## calcium bismuth iodide (Ca<sub>2</sub>BiI) in R-3m
DFT-HSE06 results
calculated smallest direct gap: 1.711 eV

## In<sub>2</sub>Sn intermetallic in C2/m
optB86b-vdW results
remark: doubtful: it includes the strain energy of another functional's geometry
formation energy: 0.00 eV/atom

## Ga2O3 in Pbcn, +1% uniaxial strain along [001]
DFT-PBEsol results
lowest optical phonon at the zone centre (negative if imaginary): 133.2 cm⁻¹

## Zr<sub>2</sub>RuZn<sub>2</sub> intermetallic in I4/mmm
BEEF-vdW results
density of states within about 0.2 eV of the Fermi level: 0.811 states/eV per atom

## lanthanum lutetium cobalt silicide (LaLuCo<sub>2</sub>Si<sub>2</sub>) in Imma
r2SCAN+rVV10+SOC results
density of states within about 0.4 eV of the Fermi level: 0.471 states/eV per atom

## platinum disulphide (PtS<sub>2</sub>) in Fd-3m
DFT-PBEsol results
remark: without LO-TO splitting
highest zone-center phonon: 349 cm-1
experimental value: PtS2 (P-3m1): highest zone-centre phonon 343 cm⁻¹ (film, Raman)

## Hf2TiGeO8 in Cmmm
DFT-PBEsol results
volume: 11.1 Å³/atom

## strontium magnesium oxide (SrMgO<sub>2</sub>) in P3<sub>1</sub>21
vdW-DF3-opt1 results
elastic constant C13: 58.28 GPa
elastic constant C33: 143.3 GPa
elastic constant C44: 36.83 GPa
Poisson's ratio (Hill average): 0.317
longitudinal speed of sound in a polycrystal: 6.099 km/s
transverse speed of sound in a polycrystal: 3.160 km/s

## Ag2 Mg1 S4 Si1 in I-4
BEEF-vdW results
electron effective mass: 0.24 m_e

## KRhSe2 in R-3m
DFT-HSE06 results
electron effective mass: 0.31 m_e

## Mn<sub>3</sub>Pb intermetallic in Fm-3m, cell parameters taken from Mn<sub>3</sub>Ge
DFT-HSE06 results
remark: doubtful
lowest optical phonon at the zone centre (negative if imaginary): 145.5 cm⁻¹

## CuAu-ordered copper indium disulfide in P-4m2
DFT-PBEsol results
lowest optical phonon at the zone centre (negative if imaginary): 65.38 cm⁻¹
mean lattice thermal conductivity at 300 K: 12.91 W/(m K)
lattice thermal conductivity across the c axis at 300 K: 14.13 W/(m K)
lattice thermal conductivity along the c axis at 300 K: 10.48 W/(m K)
mean lattice thermal conductivity at 300 K with a single isotope of each element: 13.01 W/(m K)
experimental value: CuInS2 (chalcopyrite, I-42d): thermal conductivity 0.037 W/(cm K)

## Mg<sub>4</sub>TiAg intermetallic in P4/mmm
DFT-HSE06 results
remark: doubtful: it includes the strain energy of another functional's geometry
formation energy: 0.03 eV/atom

## lead silicide (PbSi<sub>7</sub>) in Cmm2
PET-OMAD-S (machine-learned potential) results
formation energy: 0.24 eV/atom

## TiTaCu intermetallic in P4/nmm, P = 3 GPa
DFT-r2SCAN results
volume: 15.2 Å³/atom

## Cu2ZnSnSeTe3 in Cm
PET-OMat-S (machine-learned potential) results
bulk modulus: 48 GPa

## monoclinic zinc tungsten oxide, uniaxial strain ε = -2.4% along [001]
DD-r2SCANH results
calculated band gap: 5.01 eV

## calcium magnesium selenide (CaMgSe<sub>2</sub>) in P4/mmm, biaxially strained by -1.5% in the (100) plane, cell otherwise fixed
GLLB-SC results
calculated band gap: 3.45 eV

## Cd1 Cu2 S2 Sn1 Te2 in C2
DFT-HSE06 results
electron effective mass: 0.11 m_e

## Hf1 S2 Se4 Sn2 in P3m1
r2SCAN+D3(BJ) results
remark: doubtful: two programs disagree under rVV10
hole mass (harmonic mean over directions): 0.609 m_e

## rubidium cobalt fluoride (RbCoF<sub>6</sub>) in R-3m, cell parameters taken from RbIrF<sub>6</sub>
r2SCAN+rVV10 results
magnetic moment: 0.25 μB/atom

## Pt<sub>6</sub>SnPb<sub>5</sub> intermetallic in R32, -0.75% isotropic strain within the (0001) plane
DFT-r2SCAN results
lowest optical phonon at the zone centre (negative if imaginary): 54.37 cm⁻¹

## As1 B2 Sb1 in R3m, uniaxial strain ε = +1.5% along [1-100]
DFT-r2SCAN results
energy relative to the unstrained cell: 2.711 meV/atom
uniaxial stress, positive in tension: 3.646 GPa

## BaIn2H2 in P-3m1
HSEsol results
calculated band gap: 0.00 eV

## Hg2 Mg3 Se3 Te2 in Cm
DFT (LDA) results
remark: doubtful: the gap is so narrow that the bands may be inverted
electron effective mass: 0.06 m_e

## TiTaAl<sub>2</sub> intermetallic in Pmmm
PET-OMAD-S (machine-learned potential) results
shear modulus (Hill average): 68.42 GPa
Young's modulus (Hill average): 174.2 GPa
Poisson's ratio (Hill average): 0.273
longitudinal speed of sound in a polycrystal: 5.471 km/s
transverse speed of sound in a polycrystal: 3.056 km/s
elastic Debye temperature: 401.8 K

## MgScCuPt in P4mm
PET-MAD-S 1.6 (machine-learned potential) results
volume: 16.6 Å³/atom

## NaAgIn2S4 in I-4
DFT-r2SCAN results
volume: 25.6 Å³/atom

## C3 Sc8 Si3 in C2
DFT-r2SCAN results
remark: doubtful: the cell and its end members may not have kept one structure
energy of mixing from Sc4C3 and Sc4Si3 in the I-43d structure: 135.6 meV/atom

## Mo2CuRh in I4/mmm
DFT-PBEsol results
remark: doubtful
resistivity at 300 K: 51.2 μΩ cm

## Br2 I1 Na1 in R-3m
DFT-PBEsol results
formation energy: -0.98 eV/atom

## TiHf<sub>4</sub> intermetallic in R-3m, cell parameters taken from TiTa<sub>4</sub>
DFT-HSE06 results
calculated band gap: 0.00 eV